First-principles data

When rock-salt ZrN (Fm$\bar{3}$m) is calculated with PW91, the bulk elastic modulus is 251 GPa. As measured, ZrN (Fm-3m) has a bulk modulus of 216 GPa (single crystal, from measured single-crystal elastic constants). When FeErYSe$_4$ (Cmc2$_1$) is calculated with DFT (PBE), the cell volume per atom is 23.7 Å³/atom.